[DFT-HSE06] CuBSeS in #9: calculated smallest direct band-gap energy Eg,dir = 2.37 eV, calculated energy gap including spin-orbit interaction = 2.36 eV, mass density = 4.96 g/cc, decomposition energy ΔEd (compound minus competing phases) = 8 meV atom⁻¹
[DFT-r2SCAN] Mn3Fe2Ge3 in P63/mcm, interstitial N: interstitial nitrogen binding energy = 0.25 eV, volume change on inserting one N atom = -2.2 Å³, difference in total cell magnetic moment (with minus without one interstitial N atom) = -2.25 Bohr magnetons
[DFT-r2SCAN] Ti₂Ag intermetallic in #139, face: (0 0 1): {001} Wulff area fraction = 20 %
[DFT-r2SCAN] Ti₂VMo₂ intermetallic in #166, (11-20) surface: surface energy σ = 2.34 J/m^2
[DFT-r2SCAN] bismuth zirconium oxide (Bi₂ZrO₅) in #62, (011) surface: surface energy σ = 0.50 J/m^2
[r²SCAN, against HSE06's band edges] barium scandium oxide (Ba₃Sc₄O₉) in #166, Naᵢ (remark: with a trapped carrier that spread in a larger cell): depth of the donor charge transition level from the CBM = 0.48 eV, deepest defect transition level, from the nearer of the VBM and CBM = 0.48 eV
[DFT-r2SCAN] Ba₂As₂O₇ in #2: cell volume per atom = 16.6 Å³/atom
[DFT-r2SCAN] Fe6Ga2B in P-62m, (11-21) surface: surface energy σ = 2.05 J/m^2
[RPBE] AgIn₃Sb₂Te₂ (001) in #115 (remark: on (001), C next to Ag, O to In and Te): dissociative chemisorption energy of CO₂ with fragments on neighbouring sites at the RPBE level = 2.49 eV
[DFT-r2SCAN] Sc35IrSb18P18 in P3m1: formation energy from the elements = -1.34 eV/atom
[r²SCANh] PtCd₇Si₈As₄P₁₂ in #1: magnetic moment = 0.00 Bohr magnetons per atom
[DFT-PBEsol] Hf3Al3C5 in P63/mmc, neutral C vacancy: change in net magnetic moment per vacancy = 0.00 Bohr magnetons
[DFT-r2SCAN] Zr₂Mn₃Ni₄ intermetallic in #12: elongation of the Wulff shape = 1.08, flatness of the Wulff polyhedron = 1.04, fractional area of the dominant set of symmetry-equivalent faces on the Wulff polyhedron = 17 %, area-weighted mean surface energy from the Wulff construction = 1.93 J/m^2, formation energy of a 5 nm nanoparticle = -0.058 eV/atom, Wulff crystal sphericity = 0.96
[the study of a defect (r²SCAN+rVV10, against HSE06's band edges)] gallium antimonide (GaSb), Ga_Sb: formation energy of the defect with the Fermi level at mid-gap, under growth conditions that favour it = 0.55 eV
[DFT-r2SCAN] lutetium zirconium tin oxide (Lu₁₆Zr₁₅SnO₅₆) in #8: formation energy from the elements = -3.62 eV/atom
[r²SCAN+D4] lithium silver chloride (LiAgCl₄) in #15: cell volume per atom = 22.5 Å³/atom
[the study of a defect in HSE06 (with r²SCAN's lattice and size correction)] ilmenite-type LiNbO₃ in #148, Zr_Nb: depth of the defect donor level from the conduction band edge (HSE06 hybrid functional) = 4.25 eV, defect acceptor ionization energy EA − EV calculated with HSE06 = 1.36 eV, distance of the deepest charge transition level from the closer band edge, calculated with HSE06 = 1.36 eV
[DFT-r2SCAN] Bi₁₄O₂₀(SO₄) in #8, (021) surface: surface energy σ = 0.26 J/m^2
[r²SCAN+rVV10] Hg₈Cd₇NbTe₈Se₈ in #1: formation energy from the elements = -0.35 eV/atom
[DD-RSH-CAM, as a correction to r²SCAN+rVV10] HgTeI in C2/m, (100) surface: E_vac − E_CBM (DD-RSH-CAM) = 4.13 eV, DD-RSH-CAM ionization energy (IE) of the lowest-energy facet = 5.70 eV
[RPBE against the same structure relaxed again] wadsleyite (Mg2SiO4) in Imma, compare: structure: RPBE energy relative to the lower-energy structure reported for its trial = 69 meV atom⁻¹
[r²SCAN+rVV10] silver mercury cadmium selenide (AgHg₇Cd₂₄Se₃₂) in #215: cell volume per atom = 28.4 Å³/atom
[DFT-r2SCAN] TmRuSn₂ intermetallic in #63 (remark: 4f moments left out): magnetic moment = 0.00 Bohr magnetons per atom
[optB86b-vdW] anti-CdCl2-type Y₂C: cell volume per atom = 22.5 Å³/atom; vs observed: volume = 22.71 Å³/atom (diffraction)
[RPBE] zirconium cobalt germanide (ZrCoGe) in #62, (101) surface (remark: on (101), O next to Zr, H to Co and Zr): RPBE energy barrier for H₂O dissociation from the molecularly adsorbed state = 0.15 eV, H₂O dissociation TS energy (RPBE) = -0.548 eV, dissociative chemisorption energy of H₂O with fragments on neighbouring sites at the RPBE level = -2.15 eV
[r²SCAN, against HSE06's band edges] lutetium aluminum oxide (Lu₃AlO₆) in #148, Znᵢ: depth of the donor charge transition level from the CBM = 1.79 eV, acceptor charge transition level referenced to the VBM = 5.25 eV, deepest defect transition level, from the nearer of the VBM and CBM = 1.79 eV
[DFT-r2SCAN] erbium manganese germanide (ErMnGe) in #62, (101) surface: surface energy σ = 1.33 J/m^2
[the study of doping limits (r²SCAN+rVV10, against HSE06's band edges)] orthorhombic MgSnN₂: EC − EF at the n-type doping limit = -0.54 eV, lowest Fermi level attainable by p-type doping, referenced to the VBM = 1.18 eV, min(n-type doping limit below CBM, p-type doping limit above VBM) = -0.54 eV
[r²SCAN+U] Li2MnO2 in P-3m1: shear modulus = 64 GPa, E-modulus = 163 GPa
[r²SCAN+U] chromium titanium niobium oxide (CrTi₅Nb₁₈O₃₆) in #143: B0 = 163 GPa
[DFT-PBEsol] BaOsGa₃ intermetallic in #221: cell volume per atom = 22.4 Å³/atom
[DFT-r2SCAN] MnNi₇ intermetallic in #225, Bᵢ: interstitial boron binding energy = -0.06 eV, volume change on inserting one B atom = 8.3 Å³, difference in total cell magnetic moment (with minus without one interstitial B atom) = -0.51 Bohr magnetons